Computed values

## argyrodite-type Ag7AsS6
PBE results
a: 10.627 Å
experimental value: a = 10.475 Å (diffraction)

## AlB2-type HoB2
r2SCANh results
a: 3.276 Å
length of lattice vector c: 3.820 Å
experimental value: a = 3.273 Å (AlB2 type)

## celestine (SrSO4)
r2SCANh results
a: 8.339 Å
cell length b: 5.348 Å
length of lattice vector c: 6.869 Å
experimental value: a = 8.371, b = 5.355, c = 6.87 Å (diffraction, on the paper's own axes)

## Ag8SiS6 (space group Pna21)
r2SCAN+rVV10 results
remark: it relaxed far from the starting structure
a: 14.986 Å
cell length b: 7.384 Å
length of lattice vector c: 10.478 Å
experimental value: a = 15.058, b = 7.436, c = 10.541 Å (298 K, powder XRD, on the paper's own axes)

## K3SbS4 (space group Cmc21, orthorhombic)
PBE results
a: 10.898 Å
cell length b: 11.551 Å
length of lattice vector c: 7.823 Å
experimental value: a = 10.731, b = 11.279, c = 7.709 Å (powder, 295 K, synchrotron X-ray diffraction, on the paper's own axes)

## CsSmGeSe4 (space group P212121, orthorhombic)
vdW-DF-cx results
a: 6.666 Å
cell length b: 7.048 Å
length of lattice vector c: 18.238 Å
experimental value: a = 6.707, b = 7.067, c = 18.334 Å (298 K, diffraction, on the paper's own axes)

## wurtzite-derived BeSiN2
r2SCAN results
a: 4.973 Å
cell length b: 5.745 Å
length of lattice vector c: 4.676 Å
experimental value: a = 4.977, b = 5.747, c = 4.674 Å (diffraction, on the paper's own axes)

## TiFe (space group Pm-3m, cubic)
OFR2 results
a: 2.926 Å
experimental value: a = 2.976 Å (bcc)

## RbBa2P5O15 (space group Pc, monoclinic)
HSE06+D3 results
a: 8.629 Å
cell length b: 7.261 Å
length of lattice vector c: 13.796 Å
interaxial angle β: 128.36 °

## Sr(OH)2 (space group Pnma, orthorhombic)
PBEsol results
a: 9.783 Å
cell length b: 3.880 Å
length of lattice vector c: 5.922 Å

## chalcopyrite CuAlTe2
optB86b-vdW results
a: 6.058 Å
length of lattice vector c: 12.024 Å
experimental value: a = 5.96 Å (chalcopyrite, 300 K)

## Ag2GeS3 (space group Cmc21, orthorhombic)
rVV10 results
a: 11.921 Å
cell length b: 7.095 Å
length of lattice vector c: 6.581 Å
experimental value: a = 11.791, b = 7.079, c = 6.344 Å (diffraction, on the paper's own axes)

## Be2(BO3)(OH) (space group Pbca)
r2SCAN+D3 results
a: 4.419 Å
cell length b: 9.685 Å
length of lattice vector c: 12.060 Å
experimental value: a = 4.436, b = 9.654, c = 12.347 Å (diffraction, on the paper's own axes)

## CrP4 (space group C2/c, monoclinic)
vdW-DF2 results
a: 5.357 Å
cell length b: 11.158 Å
length of lattice vector c: 6.192 Å
interaxial angle β: 111.88 °
experimental value: a = 5.192, b = 10.761, c = 5.77 Å (powder X-ray diffraction, on the paper's own axes)

## CsLu7Se11 (space group Cmce, orthorhombic)
PBE results
a: 16.060 Å
cell length b: 13.965 Å
length of lattice vector c: 19.685 Å
experimental value: a = 15.849, b = 13.858, c = 19.509 Å (293 K, diffraction, on the paper's own axes)

## HfAu3 (space group Pmmn, orthorhombic)
r2SCAN-L results
a: 4.859 Å
cell length b: 6.111 Å
length of lattice vector c: 4.943 Å

## MgBr2 (space group P-3m1, trigonal)
HSE06+D3 results
a: 3.796 Å
length of lattice vector c: 6.136 Å
experimental value: a = 3.81, c = 6.26 Å (CdI2 type)

## Ag3VO4 (space group C2/c)
AM05 results
a: 10.075 Å
cell length b: 5.061 Å
length of lattice vector c: 10.004 Å
interaxial angle β: 115.66 °
experimental value: a = 10.188, b = 4.975, c = 10.201 Å (single crystal, 153 K, single-crystal X-ray diffraction, on the paper's own axes)

## wurtzite CdSe (space group P63mc)
rev-vdW-DF2 results
a: 4.344 Å
length of lattice vector c: 7.103 Å
experimental value: a = 4.3, c = 7.011 Å (hexagonal, 297 K)

## cubic GaSb
MS2 results
a: 6.130 Å
experimental value: a = 6.096 Å (zincblende, 300 K)

## CsCl-type ScAu
rev-vdW-DF2 results
a: 3.377 Å
experimental value: a = 3.37 Å (diffraction)

## zinc-blende CdS (space group F-43m, cubic)
r2SCANh results
a: 5.870 Å
experimental value: a = 5.832 Å (cubic, 300 K)

## alpha-CdSO4
PBE0 results
a: 6.516 Å
cell length b: 4.802 Å
length of lattice vector c: 4.830 Å
experimental value: a = 6.558, b = 4.698, c = 4.719 Å (diffraction, on the paper's own axes)

## cubic CsSnCl3
optB86b-vdW results
a: 5.540 Å
experimental value: a = 5.589 Å (powder XRD)